Calculated properties

Sc₆WO₁₂ (R3̄, rhombohedral), biaxially strained by +1.2% in the (0001) plane; HSE; volume: 11.6 Å³/atom [measured: unstrained Sc6WO12 (R-3): volume = 11.66 Å³/atom (diffraction)]
NbGe2 (I4/mmm), -1.5% biaxial strain in the (001) plane; HISS; volume: 15.5 Å³/atom
TiRhCoGa (I4̄m2, tetragonal); PET-OMat-S (machine-learned potential); volume: 13.5 Å³/atom
Cu₃Ge (P6₃/mmc, hexagonal); r²SCAN; volume: 12.4 Å³/atom